DFT results

1. Co$_2$Pt$_2$NiAl$_5$ (space group Amm2), [010] axis strained by +2.4%, remaining dimensions unchanged: r2SCAN meta-GGA (remark: doubtful) largest on-site spin moment 1.058 μB
2. C10H14FeN4O12 (space group P-1), at 2 GPa: PBEsol+SOC largest on-site spin moment 3.665 μB, maximum absolute local orbital moment 0.095 μB
3. CsMnBr3 (space group P63/mmc), -2% biaxial strain in the (0001) plane: AM05+U+SOC (remark: not the ground state) largest on-site spin moment 4.600 μB, maximum absolute local orbital moment 0.007 μB [experimental value: unstrained CsMnBr3 (P63/mmc): ordered moment = 3.3 μB (for Mn, neutron diffraction)]
4. LaCuF6 (space group R-3): LDA+U largest on-site spin moment 1.171 μB